DFT results

At the r²SCAN+U level, LaMoO4 in C2/c shows a density of 6.01 g/cm³ and a signed distance to the hull of all other phases (positive above) of 10 meV atom⁻¹.

According to r²SCAN, antiperovskite Sc₃AlC has a volume of 18.2 Å3/atom.

According to r²SCAN, Zr4Co2In5 in P2/m has a largest atom-resolved magnetic moment of 1.07 μB, a saturation magnetic polarisation Js of 0.00 T, an abs(P(EF)) of 0.00 % and a FM stabilisation energy against the most favourable competing order of -35 meV per magnetic atom.

Experiment gives GdCrO3 (Pnma) a volume of 11.13 Å³/atom (diffraction). According to r²SCAN+U+rVV10, GdCrO₃ in Pnma has a volume of 11.1 Å3/atom.

At the a search for surface states (r²SCAN) level, Cu2Al2TeS3 in C2 (remark: may differ on a face or cut of like energy) shows a computed band gap of the surface at the semilocal level of 1.62 eV.

According to r²SCAN, Sc₄V₂₃GaGe₂₄ in C2 has a magnetic moment per atom of 0.01 Bohr magnetons per atom.

At the r²SCAN+rVV10 level, the (011̄2) PbSn₂As₂ surface in R3̄m shows a surface formation energy of 0.52 J/m2.

At the r²SCAN level, the (100) Ca₃AsN surface in Pnma shows a surface formation energy of 0.88 J/m2.

According to the study of adsorption in HSE06+D4 (starting from r²SCAN's structures), the (001) surface of TaMoN in P4/nmm has a hydrogen adsorption energy E_ads at the HSE06-D4 level of -0.48 eV.

According to r²SCAN, YFe₂B₂ in I4/mmm has a bulk modulus K of 140 GPa.

At the r²SCAN level, a neutral S vacancy in Pd3Tl2S2 in R-3m shows a M_tot(with vacancy) − M_tot(pristine) of 0.00 μB.

According to RPBE, the (102) TaMnPt₂ surface in P4/mmm has an adsorption energy of atomic hydrogen at the GGA-RPBE level of -0.58 eV.

Experiment gives TaGe2 (P6222) a volume of 15.79 Å³/atom (diffraction). According to GGA-PBEsol, C40 TaGe₂ has a volume of 15.8 Å3/atom.

According to r²SCAN, the (011̄8) Fe₃Rh₄Si surface in R3̄m has an electron work function of 4.78 eV.

According to r²SCAN, Li₂CdIn in F4̄3m has a shear modulus G of 25 GPa and an elastic modulus (E) of 62 GPa.

According to r²SCAN, Ag₁₆Cd₇RuSi₈O₃₂ in P1 has a volume of 13.6 Å3/atom.